DFT results

Formula & Space group & Functional & Calculated lowest direct bandgap [eV] & Calculated band-gap energy (incl. SOC) [eV] & Calculated direct band gap with SOC [eV] & measured \\
\hline
CsSbS$_{6}$ & #14 & hybrid DFT (HSE06) & 2.38 & 2.30 & 2.36 & band gap = 2.25 eV (experimental gap quoted from McCarthy and Kanatzidis) \\